1. tetragonal ordered Sn0.25Si0.75 [P-4m2, No. 115], -1.6% uniaxial strain along [100]: PET-OMat-S (machine-learned potential) volume 23.6 Å³ per atom
2. cubic CdTe, +0.5% biaxial strain in the (001) plane: LDA volume 33.0 Å³ per atom [observed: unstrained CdTe (F-43m): volume 34.01 Å³/atom (diffraction)]
3. YGa2 [P6/mmm], +2.4% biaxial strain in the (0001) plane: AM05 volume 19.8 Å³ per atom [observed: unstrained YGa2 (P6/mmm): volume 21.10 Å³/atom (diffraction)]
4. β-tin Si [I41/amd]: GFN1-xTB (tight binding) volume 16.8 Å³ per atom [observed: Si (Fd-3m): volume 20.02 Å³/atom (diffraction)]